Simulation summary

formula & symmetry & system & functional & remark & result & experiment \\
\hline
Ta5Ru & C2/m & (110) surface, 9.2 Å film & DFT (r2SCAN) & - & density of states N(E) averaged over approximately E$_F$ ± 0.2 eV 0.782 states/eV per atom & - \\
1T-PtS$_2$ & - & Te$_\text{Pt}$ center, 1 in 9 & hybrid DFT (HSE06) & doubtful & theoretical largest energy gap near the Fermi level 0.458 eV & undoped PtS2 (P-3m1): band gap 0.95 eV \\
InAlPAs & Pmm2 & neutral As$_\text{In}$ center (next to 2 As and 2 P), 32-atom cell, from the pure elements & vdW-DF2 & - & defect formation energy 1.5 eV & - \\
MoInF$_6$ & R$\bar{3}$ & Nb$_\text{Mo}$ center, 1 in 4 & hybrid DFT (HSE06) & - & theoretical largest energy gap near the Fermi level 1.983 eV; theoretical electronic gap between occupied and empty levels 1.983 eV; maximum site-projected spin moment 2.020 μB & - \\
VSnS$_3$Te & P3m1 & - & HSE06+D3(BJ) & - & density of states N(E) averaged over approximately E$_F$ ± 0.4 eV 0.165 states/eV per atom; degree of spin polarisation around E$_F$ 49.59 %; maximum site-projected spin moment 1.701 μB & - \\
In$_3$GaAsSb$_3$ & R3m & - & hybrid DFT (HSE06) & - & theoretical band gap 0.0 eV & - \\
Ba3Mg4La & P4/mmm & (110) surface, 8.8 Å film & DFT (PBEsol) & - & surface energy γ 0.6 J/m2 & - \\
TiIrAu (100) & C2/m & 8.7 Å film & r2SCAN+SOC & - & theoretical band gap 0.0 eV & - \\
RuCu & P-6m2 & (11-20) surface, 7.8 Å film & DFT (PBEsol) & doubtful & density of states N(E) averaged over approximately E$_F$ ± 0.2 eV 1.307 states/eV per atom & - \\
KRuTeO$_6$ & P312 & neutral V$_\text{O}$ center, 27-atom cell & DFT (PBEsol) & not the ground state; doubtful: the cell isn't fully relaxed & density of states N(E) averaged over approximately E$_F$ ± 0.4 eV 0.241 states/eV per atom; degree of spin polarisation around E$_F$ 8.04 %; total spin magnetic moment of the cell 4.988 μB; maximum site-projected spin moment 1.493 μB & - \\
Mg$_2$Rh & Cmcm & - & DFT (r2SCAN) & - & enthalpy of formation -0.4 eV/atom & - \\
Na$_4$OBr$_2$ & I4/mmm & - & MACE-MPA-0 (machine-learned potential) & - & volume 22 Å³/atom & volume 21.77 Å³/atom (diffraction) \\
KNiAu$_3$C$_6$N$_6$ & P312 & - & DD-r2SCANH & - & theoretical largest energy gap near the Fermi level 3.881 eV; theoretical electronic gap between occupied and empty levels 3.881 eV; maximum site-projected spin moment 1.762 μB & - \\
Ag$_3$VS$_3$Se & R3m & - & TASK & - & orientationally averaged effective hole mass (harmonic average) 0.747 mₑ; median energy of optical transitions 4.222 eV & - \\
ScZn2Ga2 & I4/mmm & - & DFT (PBEsol) & - & enthalpy of formation -0.3 eV/atom & - \\
SrZnGa$_2$ (001) & Cmcm & 13.4 Å film & DFT (PBEsol) & - & density of states N(E) averaged over approximately E$_F$ ± 0.2 eV 0.461 states/eV per atom & - \\